MoRu<sub>3</sub>Si<sub>4</sub> (space group R3)
functional: r²SCAN
formation energy: -0.54 eV/atom

B2 AgSc (space group Pm-3m)
functional: PBEsol
volume: 19.4 Å³/atom
lab value: volume 19.86 Å³/atom (diffraction)

SSe<sub>2</sub>Sr<sub>3</sub> (space group P-3m1)
functional: HSE06
lattice constant a: 4.377 Å
lattice constant c: 10.73 Å
density: 4.224 g/cm³
mean distance to the nearest neighbour: 3.085 Å
shortest distance from S to its first shell of neighbours: 3.051 Å
longest distance from S to its first shell of neighbours: 3.051 Å

Ge<sub>3</sub>O<sub>8</sub>Si (space group Immm)
functional: r2SCAN+rVV10
formation energy: -2.15 eV/atom

beta-BeO, +4.5% uniaxial strain along [100]
functional: HISS
calculated smallest direct gap: 10.09 eV
lab value: unstrained BeO (wurtzite, P63mc): band gap 10.6 eV

Cu2Al3 (space group I4/mmm)
functional: r²SCAN
density of states within about 0.2 eV of the Fermi level: 0.329 states/eV per atom
Drude plasma energy (mean over directions): 8.456 eV
Drude plasma energy (in the basal plane): 8.600 eV
Drude plasma energy (along c): 8.159 eV
resistivity times mean free path, ρλ (mean over directions): 7.728 10⁻¹⁶ Ω m²
resistivity times mean free path, ρλ (in the basal plane): 7.561 10⁻¹⁶ Ω m²

Mo<sub>3</sub>Si<sub>2</sub> (space group P4/mbm), on the lattice of Nb3Si2
functional: rMS-RPBEl
remark: doubtful: the average over energy may be far from the value at the Fermi level itself, and can even change the other way
density of states within about 0.2 eV of the Fermi level: 0.672 states/eV per atom

Al<sub>2</sub>AsP (space group R3m), +0.75% biaxial strain in the (0001) plane
functional: GFN1-xTB (tight binding)
energy relative to the unstrained cell: 1.081 meV/atom
mean in-plane stress, positive in tension: 1.056 GPa

Al<sub>2</sub>KLiS<sub>4</sub> (space group I-4)
functional: r²SCAN
density: 2.093 g/cm³
mean distance to the nearest neighbour: 2.398 Å
lattice constant a: 6.385 Å
lattice constant c: 8.885 Å
mean distance from the K site to its 4 nearest neighbours: 2.986 Å

Cu<sub>3</sub>In<sub>3</sub>Se<sub>8</sub>Si (space group P-4), on the lattice of Cu3Ga3SiSe8
functional: HSE06
mean distance to the nearest neighbour: 2.374 Å
mean distance from the In site to its 4 nearest neighbours: 2.551 Å

rhombohedral KNbO<sub>3</sub> (space group R3m), +0.5% uniaxial strain along [1-100]
functional: PBEsol
remark: doubtful: the cells may differ in a second way, such as a distortion that only some of them made, so their differences needn't come from the stated change; without LO-TO splitting
highest zone-center phonon frequency: 570 cm-1
lab value: unstrained KNbO3 (R3m): highest zone-centre phonon 600 cm⁻¹ (A1(TO) frequency)

Al<sub>2</sub>F<sub>8</sub>Ta (space group C2/m)
functional: r2SCAN+rVV10
remark: doubtful: a missing or small moment may come from starting with too little spin, or none
density of states within about 0.4 eV of the Fermi level: 0.437 states/eV per atom

N<sub>4</sub>WZn<sub>3</sub> (space group I-42m)
functional: TASK
remark: doubtful
hole mass (harmonic mean over directions): 0.859 m_e

chalcopyrite AlCuS<sub>2</sub> (space group I-42d), +3% uniaxial strain along [001], other dimensions held
functional: mBEEF
energy relative to the unstrained cell: 3.894 meV/atom
uniaxial stress, positive in tension: 3.059 GPa

CoGaNiZn (space group I-4m2)
functional: HSE06
volume: 11.6 Å³/atom

Ba2HFI2 (space group P-4m2), -0.8% uniaxial strain along [110]
functional: HSE06
calculated smallest direct gap: 4.432 eV